Computed values

Calculations on intermetallic Pd₄Sn (No. 43) with r²SCAN yield a mean Bader basin volume (Pd) of 16.1 Å³ and a mean Bader basin volume (Sn) of 15.6 Å³. With r²SCAN+U+rVV10, we obtain for FeAs₄F₁₈ (No. 14) a bulk modulus of 19 GPa. Calculations on Al (P-62m) with r²SCAN yield a volume of 16.2 Å³/atom. Experiment gives Al (Fm-3m) a volume of 16.41 Å³/atom (diffraction). Calculations on the manganese cobalt indium carbide MnCo₂InC (No. 123) with r²SCAN yield an electrons per atom (filled shells, In 5p) of 2.5, a band centre from the Fermi level (filled shells, In 5p) of -3.76 eV, an electrons per atom (filled shells, C 2p) of 3.6 and a band centre from the Fermi level (filled shells, C 2p) of -5.18 eV.